Computed values

ScInBN3 (P-3m1) / LAK (remark: doubtful) / D(E) averaged from about 0.4 eV below to about 0.4 eV above E_F: 0.179 states/eV per atom
body-centered cubic Mo / optB88-vdW / D(E) averaged from about 0.2 eV below to about 0.2 eV above E_F: 0.638 states/eV per atom / Fermi velocity averaged over the Fermi surface: 7.975 10⁵ m/s
L12 NiPt3 (Pm-3m) / AM05 / D(E) averaged from about 0.2 eV below to about 0.2 eV above E_F: 1.586 states/eV per atom / electron spin polarization in an energy window around E_F: -43.49 % / Voigt–Reuss–Hill shear modulus: 103.2 GPa / VRH-averaged elastic modulus E: 274.9 GPa / C11: 373.3 GPa / C12: 223.5 GPa
Sr2TiRuO6 (I4/m) / GGA-PBE / unit-cell edge length a: 5.569 Å / c-axis length: 7.889 Å / ρ: 5.703 g/cc / average nearest-neighbor distance ⟨d_NN⟩: 2.114 Å
MnTe (P63/mmc), ε_biax = +2% in the (0001) plane / r²SCAN / total magnetic moment per atom: 0.00 Bohr magnetons per atom
Pd3P2S8 (P-3m1), +3% uniaxial strain along [1-100] / PBE+D3(BJ) / electron effective mass m*: 1.11 m_0
In3NPAs (P3m1), +1.5% [0001] uniaxial strain, lateral dimensions fixed / PET-OMat-S (machine-learned potential) / strain energy: 2.101 meV per atom / uniaxial stress σ (positive in tension): 1.841 GPa
HgZnSe2 (P3m1), P3m1 order with 38% unlike pairs / PBE+D3(BJ) (remark: doubtful: it includes the strain energy of another functional's geometry) / energy relative to the P3m1 ordering with 25% unlike pairs: -1.338 meV per atom
Ti2N2FBr, ultrathin sheet, isotropic in-plane strain of +0.5% / PET-OMat-S (machine-learned potential) / wavenumber of the lowest-lying optical phonon at the Brillouin zone centre (negative if imaginary): -105.6 1/cm
MoAs (I41md) / LDA / average volume per atom: 15.7 Å³ per atom
Sn2GeSiO8 (Pm), +0.75% biaxial strain in the (001) plane / GW (G0W0 from PBE) / calculated band-gap energy: 3.21 eV
Ta2TiVC4 (C2/m), +1% uniaxial strain along [010] / GGA-PBEsol / unit-cell edge length a: 10.08 Å / lattice parameter b: 3.105 Å / c-axis length: 5.312 Å / ρ: 10.31 g/cc / average nearest-neighbor distance ⟨d_NN⟩: 2.147 Å / minimum distance from V to its nearest neighbors: 2.127 Å
In2Ga2P3Sb (Amm2), Amm2 ordering / GGA-PBEsol / unit-cell edge length a: 4.082 Å / lattice parameter b: 8.258 Å / c-axis length: 11.73 Å / ρ: 4.903 g/cc / average nearest-neighbor distance ⟨d_NN⟩: 2.463 Å
Sc2ZrAs2Se2 (Pmmm) / PET-OMat-S (machine-learned potential) (remark: without LO-TO splitting) / ω_max(Γ): 266 1/cm
BaSrTi2O6 (Fm-3m), ε_biax = -3% in the (001) plane / GGA-PBE / ρ: 5.681 g/cc / average nearest-neighbor distance ⟨d_NN⟩: 2.114 Å / minimum distance from Sr to its nearest neighbors: 2.733 Å / longest Sr–X distance (X = first-shell neighbor): 2.809 Å / ε_⊥ (normal to the (001) plane): 2.289 %
LaCuOSe (P4/nmm), ε_biax = +1% in the (001) plane / GGA-PBE / ε_⊥ (normal to the (001) plane): -1.141 %
ScGaB2N4 (Amm2) / MACE-MPA-0 (machine-learned potential) / bulk modulus B: 224 GPa
Cd5Zn5S2Te8 (Cm), ε_biax = +2% in the (100) plane / GGA-PBEsol / electron effective mass m*: 0.08 m_0
ScB3N4 (Imm2) / LDA / formation energy per atom: -0.75 eV atom⁻¹
Ca2TeO5 (C2/c) / GGA-PBEsol / ρ: 4.680 g/cc / average nearest-neighbor distance ⟨d_NN⟩: 2.030 Å / unit-cell edge length a: 11.99 Å / lattice parameter b: 5.636 Å / c-axis length: 7.231 Å / ∠(a, c) of the conventional cell: 123.3 °
LiIr (P-6m2) / GGA-PBE / average volume per atom: 13.5 Å³ per atom; vs expt.: volume = 13.36 Å³/atom (diffraction)
AlGaN2 (P4/mmm) / SevenNet-l3i5 (machine-learned potential) / formation energy per atom: -0.60 eV atom⁻¹
Ni5Cu3In4 (P3m1), uniaxial strain ∥ [0001]: -1% / SevenNet-0 (machine-learned potential) / strain energy: 0.513 meV per atom / uniaxial stress σ (positive in tension): -1.171 GPa
Ti3NbCo12 (Cmmm) / GGA-PBEsol / D(E) averaged from about 0.4 eV below to about 0.4 eV above E_F: 1.264 states/eV per atom
CoAuNi2Si4 (Pm), -3% biaxial strain in the (001) plane, other dimensions held / GGA-PBEsol / D(E) averaged from about 0.2 eV below to about 0.2 eV above E_F: 0.290 states/eV per atom / average in-plane stress (σ_xx + σ_yy)/2 (tensile > 0): -14.67 GPa
ZrSe2 (P-3m1) / r²SCAN+rVV10 (remark: without LO-TO splitting) / ω_max(Γ): 252 1/cm
Pt5AgCu3Al3 (P2/m) / GGA-PBEsol / unit-cell edge length a: 5.573 Å / lattice parameter b: 3.563 Å / c-axis length: 8.745 Å / ρ: 13.58 g/cc / average nearest-neighbor distance ⟨d_NN⟩: 2.622 Å / ∠(a, c) of the conventional cell: 107.4 °
Hg2GaBC2 (P-6m2) / LDA / D(E) averaged from about 0.2 eV below to about 0.2 eV above E_F: 0.417 states/eV per atom
BN (F-43m) / r²SCAN+rVV10 / Voigt–Reuss–Hill shear modulus: 403.9 GPa / VRH-averaged elastic modulus E: 903.2 GPa / total energy with respect to the P-6m2 structure: 25.19 meV per atom / Hill-averaged Poisson ratio: 0.118 / Vickers hardness H_V from an empirical formula: 60.99 GPa; vs expt.: shear modulus = 409 GPa (cubic), Young's modulus = 850 GPa (cubic, polycrystal, bulk, 100 nm indent depth, nanoindentation), Poisson's ratio = 0.121 (cubic, 298 K, isotropic aggregate average from single-crystal elastic constants), Knoop hardness = 47 GPa (cubic, HK0.1)
hcp Sn (P63/mmc) / WC / average volume per atom: 26.3 Å³ per atom; vs expt.: Sn (I41/amd): volume = 27.05 Å³/atom (diffraction)
Mn4AuNi3O12 (Im-3) / PBE+U / formation energy per atom: -1.31 eV atom⁻¹
Li2ZrN2 (P-3m1) / GGA-PBE / Voigt–Reuss–Hill shear modulus: 113.6 GPa / VRH-averaged elastic modulus E: 264.8 GPa / C11: 348.7 GPa / C12: 65.36 GPa / C13: 54.09 GPa